First-principles data

We ran PET-MAD-S 1.6 (machine-learned potential) on the zirconium tungsten oxide ZrWO₅ (Pm) (-4.5% (100) biaxial strain) and found that its mean atomic volume is 12.8 Å³ per atom.

We ran PET-OMat-S (machine-learned potential) on Al₃As₃Ga₂P₂ (Cm) (+3.6% (001) biaxial strain) and found that its mean atomic volume is 23.4 Å³ per atom.

We ran PBEsol on AgPd6AuSn4 (C2/m) and found that its electronic density of states near the Fermi level (within about 0.4 eV) is 0.343 states/eV per atom.

We ran MACE-MPA-0 (machine-learned potential) on BaBiFeO₆Sr (F4̄3m) (+1.2% (001) biaxial strain) (remark: not the ground state) and found that its mean atomic volume is 14.5 Å³ per atom.

We ran PBE on Hf3VCN3 (Amm2) (+4.5% shear strain between [010] and [001]) and found that its magnetic moment is 0.12 μB per atom.

When ordered In₀.₅Ga₀.₅Te (I222) (-2% (010) biaxial strain) is calculated with PBEsol (remark: doubtful: the gap is so narrow that the bands may be crossed or inverted), the calculated band gap is 0.02 eV.

We ran PBEsol0 on the bismuth indium gallium oxide BiIn₂GaO₆ (R3) and found that its calculated band gap is 3.52 eV.

We ran r²SCAN+rVV10 on Al6Se7 (P21/m) and found that its mean atomic volume is 21.2 Å³ per atom.

We ran r2SCAN on a sheet of VSe2 (+2.4% biaxial strain in its plane) (remark: not the ground state; without LO-TO splitting) and found that its highest optical phonon frequency at Γ is 294 cm⁻¹.

When the manganese ruthenium oxide MnRuO₃ (R3c) (+2% (0001) biaxial strain, out-of-plane dimension fixed) is calculated with PBE, the mean nearest-neighbour distance is 1.998 angstrom, the min. O–1NN distance is 1.982 angstrom and the largest O–ligand distance in the first coordination shell is 2.137 angstrom.

We ran SevenNet-l3i5+D3(BJ) (machine-learned potential) on half-Heusler PdSbSc (+1.5% (110) biaxial strain) and found that its mean atomic volume is 21.0 Å³ per atom.

When ordered Ga₀.₇₅Al₀.₂₅N (P4̄3m) (uniaxial strain ε = -0.5% along [111]) is calculated with PBEsol (remark: without LO-TO splitting), the highest optical phonon frequency at Γ is 696 cm⁻¹.

When the Mn-Fe-Ni compound Mn₂FeNi (P4/mmm) is calculated with PBEsol, the formation energy from the elements is 0.10 eV per atom.

When xanthoconite silver thioarsenite is calculated with HSE06@PBE, the calculated band gap is 2.66 eV. In the lab, Ag3AsS3 (R3c) shows a band gap of 2.0 eV (approximate).

We ran r2SCAN on C₅Ge₆Si (Cm) (at 4 gigapascals) and found that its mean atomic volume is 13.0 Å³ per atom.

We ran PBE on InNbO3 (R32) and found that its density is 5.616 g cm⁻³, its mean nearest-neighbour distance is 2.106 angstrom, its cell length a is 6.024 angstrom, its length of lattice vector c is 14.44 angstrom and its mean distance between the niobium site and the 6 closest atoms is 2.026 angstrom.

When the lithium niobium sulfide LiNbS₃ (R3̄) is calculated with PBEsol, the mean atomic volume is 18.9 Å³ per atom.

When Pt2SbAs (P-6m2) (-1% biaxial strain in the (0001) plane) is calculated with SevenNet-0 (machine-learned potential), the strain energy is 2.025 meV per atom and the ⟨σ∥⟩ (tension positive) is -1.589 GPa.

When β-silicon carbide is calculated with GW (G₀W₀@PBEsol), the calculated minimum vertical band gap is 5.613 eV. As measured, it has a smallest direct gap of 6.0 eV (cubic, 300 K).

We ran GW (G₀W₀@PBE) on AlBN₂ (P4̄m2) (+2% (100) biaxial strain, out-of-plane dimension fixed) and found that its calculated minimum vertical band gap is 4.337 eV.

We ran HSE06 on hexagonal zinc metatitanate and found that its calculated band gap is 4.75 eV. In experiments on it, the band gap is 3.06 eV.

When the Pd-Au compound PdAu (I4/mmm) is calculated with SevenNet-l3i5 (machine-learned potential), the formation energy from the elements is -0.09 eV per atom.

We ran MACE-MPA-0 (machine-learned potential) on a two-dimensional (2D) nanosheet of BiGeInTe₄ and found that its formation energy from the elements is -0.22 eV per atom.

When the Pd-Au-Sn compound Pd₃Au₃Sn₂ (P6̄m2) (lattice fixed to that of Ni₃Au₃Sn₂) is calculated with PBEsol, the mean nearest-neighbour distance is 2.706 angstrom and the mean distance between the palladium site and the 12 closest atoms is 2.817 angstrom.

When Mg2Pb (Fm-3m) is calculated with CHGNet 0.3.0 (machine-learned potential), the mean atomic volume is 27.9 Å³ per atom. In the lab, it shows a volume of 26.62 Å³/atom (diffraction).

When GeN₈Si₄Ti (Pm) is calculated with PBE (remark: doubtful: it includes the strain energy of another functional's geometry), the formation energy from the elements is -0.88 eV per atom.

When SrNbO2Se (P4/mmm) is calculated with AM05, the electronic density of states near the Fermi level (within about 0.2 eV) is 0.324 states/eV per atom.

We ran PBEsol on Co₃Ge₂S₂ (R3̄m) (uniaxial strain ε = -1.2% along [0001]) and found that its magnetic moment is 0.08 μB per atom.

When ordered GaP₀.₄As₀.₆ (I4̄m2) (-1.6% (001) biaxial strain) is calculated with LDA, the cell length a is 3.846 angstrom, the length of lattice vector c is 27.97 angstrom, the density is 5.099 g cm⁻³, the mean nearest-neighbour distance is 2.366 angstrom, the min. P–1NN distance is 2.343 angstrom and the largest P–ligand distance in the first coordination shell is 2.343 angstrom.

When defect chalcopyrite cadmium gallium selenide is calculated with PBEsol, the lowest ω_opt(Γ) (< 0 if imaginary) is 63.57 cm⁻¹.

We ran PBE+U on the vanadium iridium oxide VIr₂O₆ (P4₂/mnm) and found that its largest atomic spin magnetic moment is 1.300 μ_B.

We ran PBEsol on CNZr₂ (R3̄m) and found that its cell length a is 3.264 angstrom, its length of lattice vector c is 16.00 angstrom, its density is 7.036 g cm⁻³, its mean nearest-neighbour distance is 2.305 angstrom, its min. C–1NN distance is 2.302 angstrom and its largest C–ligand distance in the first coordination shell is 2.302 angstrom.